Compound, Space group, System, Theory, Volume [Å³/atom], experimental value
InCuGaF6, P312, -, PBEsol, 13.9, -
Nb8Rh, I4/mmm, -, GFN1-xTB (tight binding), 18.3, -
Ti2S3Te, P3m1, at 6 GPa, r²SCAN+D3(BJ), 18.7, -
Sc3Ni2Hg, P4/mmm, -, MS1, 17.6, -
LiNbO2, P63/mmc, +1.5% uniaxial strain along [1-100], PET-OMAD-S (machine-learned potential), 9.5, unstrained LiNbO2 (P63/mmc): volume 9.66 Å³/atom (diffraction)
H8TiN2F6, P-3m1, -, PET-OMat-S+D3(BJ) (machine-learned potential), 8.4, volume 8.39 Å³/atom (diffraction)
Na3TaO4, I-42m, -, r2SCAN, 15.8, -
In3Ga5Sb5As3, Pmm2, -, r2SCAN, 28.8, -
Hf5Pt3, P4/mmm, -, BEEF-vdW, 19.4, -
Sc5RuPd4, P4/mmm, -, r2SCAN, 17.5, -
Mn4Co8ZnIn3, Pm-3m, +1% biaxial strain in the (110) plane, PBEsol, 12.5, -
Y6As2SbBi3, C2/m, -1.5% uniaxial strain along [100], r2SCAN, 28.6, -
Ba2SbBr, R-3m, -, HSEsol, 40.9, -
Li2MgNi3H9, P-3m1, -3% biaxial strain in the (0001) plane, PBEsol, 6.6, -
C2H5NO2, P31, at 4 GPa, PET-MAD-S 1.6+D3(BJ) (machine-learned potential), 6.8, "C2H5NO2 (P32) at ambient pressure: volume 7.79 Å³/atom (173 K, diffraction)"
LaSiTe3, P-31m, -, HSE06+D3, 37.2, -
Cs5AuAsP, R-3m, R-3m order with 0% unlike pairs, SevenNet-0 (machine-learned potential), 40.7, -
AgAuCl4, C2/m, -, r²SCAN+D3(BJ), 25.5, AgAuCl4 (C2/c): volume 24.88 Å³/atom (diffraction)
GaAlPAs, P3m1, +1.5% biaxial strain in the (0001) plane, PET-MAD-S 1.6 (machine-learned potential), 22.2, -
C4H11NO2Te, Pmn21, at 6 GPa, rVV10, 7.3, -
ε-TiO, -, -, r2SCAN, 10.3, TiO (Fm-3m): volume 9.89 Å³/atom (diffraction)
Al8N2P4SbAs, Fmm2, -, r2SCAN, 18.5, -
CuO, P42/mmc, +1.5% biaxial strain in the (110) plane, optB86b-vdW, 11.0, unstrained CuO (C2/c): volume 10.13 Å³/atom (diffraction)
CrCo2Ge, Fm-3m, -, LDA, 11.0, -
TaNbW2, Pmmm, -1.5% biaxial strain in the (001) plane, SG4, 16.3, -
C2N4O4S3, C2/c, at 3 GPa, rVV10, 13.1, "C2N4O4S3 (C2/c) at ambient pressure: volume 15.61 Å³/atom (293 K, diffraction)"
CdHg2ZnTe4, I-4, +1.6% biaxial strain in the (001) plane, r2SCAN, 33.9, -
WTiV2O8, Cm, -, PET-OMat-S (machine-learned potential), 12.8, -
Mg4Mn3S6Se, R3m, -, HSE06, 23.2, -
rhombohedral Bi2Se3, -, +1% uniaxial strain along [11-20], rev-vdW-DF2, 29.1, unstrained Bi2Se3 (R-3m): volume 28.38 Å³/atom (diffraction)
CdZn4S2Te3, Cm, -, PET-OMAD-S (machine-learned potential), 25.3, -
B7N3P3As, Imm2, +2.4% uniaxial strain along [001], PET-OMAD-S+D3(BJ) (machine-learned potential), 9.2, -